First-principles data

vdW-DF-cx run on Rb3Sb2Br9 (P-3m1) finished: volume per atom = 36 Å³ per atom [experiment: volume 37.89 Å³/atom (diffraction)]
HSE06+D3 run on LiH (Fm-3m) finished: volume per atom = 7 Å³ per atom [experiment: volume 8.45 Å³/atom (diffraction)]
vdW-DF-cx run on NaV2O4 (C2/c) finished: volume per atom = 11 Å³ per atom [experiment: volume 11.58 Å³/atom (293 K, diffraction)]
PET-MAD (a learned potential that was trained on r2SCAN), at its own relaxed structure and not DFT's run on OsGe2 (C2/m) finished: volume per atom = 16 Å³ per atom
B3LYP run on ThCr2Si2-type BaPd2As2 finished: volume per atom = 22 Å³ per atom
PET-MAD (a learned potential that was trained on r2SCAN), at its own relaxed structure and not DFT's run on Hf2Au (I4/mmm) finished: volume per atom = 20 Å³ per atom [experiment: volume 20.19 Å³/atom (diffraction)]
AM05 run on B20 RuGe (P213) finished: volume per atom = 14 Å³ per atom
PET-OMat (a learned potential that was trained on PBE), at its own relaxed structure and not DFT's run on Ru2TiGe (Fm-3m) finished: volume per atom = 14 Å³ per atom
r2SCANh run on cristobalite-type BPO4 (I-4) finished: volume per atom = 10 Å³ per atom [experiment: volume 10.38 Å³/atom (diffraction)]
optB88-vdW run on BiSeI (Pnma) finished: volume per atom = 34 Å³ per atom [experiment: volume 32.34 Å³/atom (293 K, diffraction)]
optB88-vdW run on Na2MnGe2Se6 (I4/mcm) finished: volume per atom = 26 Å³ per atom [experiment: volume 26.19 Å³/atom (153 K, diffraction)]
LAK run on CoP2 (P21/c) finished: volume per atom = 13 Å³ per atom
BLYP run on Na2O2 (P-62m) finished: volume per atom = 13 Å³ per atom [experiment: volume 12.48 Å³/atom (diffraction)]
LAK run on beta-MnB finished: volume per atom = 9 Å³ per atom [experiment: volume 8.58 Å³/atom (diffraction)]
PBE+D3 run on monoclinic NdPO4 finished: volume per atom = 12 Å³ per atom [experiment: volume 12.14 Å³/atom (diffraction)]
PBEsol run on TlPbI3 (Cmcm) finished: volume per atom = 40 Å³ per atom [experiment: volume 40.81 Å³/atom (diffraction)]
OFR2 run on hexagonal CdS finished: volume per atom = 25 Å³ per atom [experiment: volume 25.12 Å³/atom (diffraction)]
HSE06 run on wolframite-type ZnWO4 finished: volume per atom = 11 Å³ per atom [experiment: volume 11.03 Å³/atom (diffraction)]
HSEsol run on Heusler Rh2CuSn (Fm-3m) finished: volume per atom = 14 Å³ per atom [experiment: volume 14.51 Å³/atom (diffraction)]
SCAN run on rutile MgF2 finished: volume per atom = 11 Å³ per atom [experiment: volume 10.88 Å³/atom (diffraction)]
vdW-DF-cx run on PrLuSe3 (Cmcm) finished: volume per atom = 26 Å³ per atom [experiment: volume 25.67 Å³/atom (193 K, diffraction)]
B3LYP run on Cs4Ge(P2Se6)2 (Pca21) (remark: it relaxed far from the starting structure) finished: volume per atom = 40 Å³ per atom [experiment: volume 32.01 Å³/atom (293 K, diffraction)]
revPBE run on ZrSiO4 (I41/amd) finished: volume per atom = 11 Å³ per atom [experiment: volume 10.88 Å³/atom (diffraction)]
PBE run on rutile-type FeF2 finished: volume per atom = 12 Å³ per atom [experiment: volume 12.17 Å³/atom (diffraction)]
vdW-DF2 run on B2 RhAl finished: volume per atom = 14 Å³ per atom
revPBE run on BaCuSF (P4/nmm) finished: volume per atom = 20 Å³ per atom
BLYP run on ThSi2-type USi2 finished: volume per atom = 19 Å³ per atom [experiment: volume 18.14 Å³/atom (diffraction)]
AM05 run on half-Heusler DyNiSb finished: volume per atom = 20 Å³ per atom [experiment: volume 20.92 Å³/atom (diffraction)]
SCAN run on Ba-I finished: volume per atom = 65 Å³ per atom [experiment: volume 62.50 Å³/atom (5 K, diffraction)]
MACE-MPA-0 (a learned potential that was trained on PBE), at its own relaxed structure and not DFT's run on hexagonal Pd2Ge (P-62m) finished: volume per atom = 15 Å³ per atom
rev-vdW-DF2 run on pyrophanite (MnTiO3) (R-3) finished: volume per atom = 11 Å³ per atom [experiment: volume 10.89 Å³/atom (diffraction)]
PBEsol, at 300 K with vibrations, on the crystal relaxed again in that run on magnesite (MgCO3) finished: volume per atom = 9 Å³ per atom [experiment: volume 9.31 Å³/atom (diffraction)]